{"compound": "orthorhombic SiO2", "space_group": "Ibam", "system": "-1.2% uniaxial strain along [100]", "method": "PET-OMAD-S (machine-learned potential)", "volume [Å³/atom]": 13.1, "measured": "unstrained SiO2 (P3221): volume 12.55 Å³/atom (diffraction)"}
{"compound": "rhombohedral InK2CsCl6", "space_group": "R3", "method": "r2SCAN meta-GGA", "minimum optical phonon frequency ω_min at the Γ point (imaginary modes negative) [cm^-1]": 38.79, "mean clamped-ion dielectric constant": 2.400, "zero-frequency electronic refractive index (directional average)": 1.549, "ne − no": -0.004}
{"compound": "monoclinic ReBi2CuO6", "space_group": "C2/m", "method": "r2SCAN meta-GGA", "remark": "doubtful: two programs disagree under PBEsol", "unit-cell edge length a [Å]": 10.08, "lattice constant c [Å]": 5.192, "lattice angle β of the conventional cell [deg]": 110.0}
{"compound": "BaZrP2O8", "space_group": "P-3m1", "method": "SevenNet-l3i5 (machine-learned potential)", "minimum optical phonon frequency ω_min at the Γ point (imaginary modes negative) [cm^-1]": -44.32}
{"compound": "orthorhombic CdZr5", "space_group": "Cmmm", "method": "r2SCAN meta-GGA", "formation energy [eV per atom]": -0.04}
{"compound": "YAuNiGe2", "space_group": "I-4m2", "system": "on the lattice of YCuNiGe2", "method": "r2SCAN meta-GGA", "average DOS within approximately ±0.2 eV of the Fermi level [states/eV per atom]": 0.358, "direction-averaged Drude plasma frequency [eV]": 5.223, "bare in-plane plasma frequency ωp,ab [eV]": 4.633, "Drude plasma energy ħω_p along the c axis [eV]": 6.238, "bulk resistivity × MFP, directional mean [10⁻¹⁶ Ω m²]": 12.83, "bulk resistivity × MFP, basal plane [10⁻¹⁶ Ω m²]": 15.83}
{"compound": "rhombohedral AlHf2C", "space_group": "R-3m", "method": "r2SCAN+rVV10", "volume [Å³/atom]": 16.4}
{"compound": "hexagonal Co3N", "system": "+1.5% uniaxial strain along [0001]", "method": "DFT-LDA", "total magnetic moment per atom [μB/atom]": 0.57}
{"compound": "trigonal Sc5LaN6", "space_group": "P-3m1", "method": "optB88-vdW", "remark": "doubtful: it includes the strain energy of another functional's geometry", "formation energy [eV per atom]": -2.04}
{"compound": "rhombohedral Ga4InN4Sb", "space_group": "R3m", "method": "DFT-LDA", "remark": "doubtful", "average DOS within approximately ±0.2 eV of the Fermi level [states/eV per atom]": 0.141}
{"compound": "trigonal MoTiSSe3", "space_group": "P3m1", "method": "vdW-DF-cx", "remark": "doubtful: it includes the strain energy of another functional's geometry", "formation energy [eV per atom]": -0.94}
{"compound": "CsAlO2", "space_group": "I41/amd", "method": "revTPSS", "formation energy [eV per atom]": -2.56}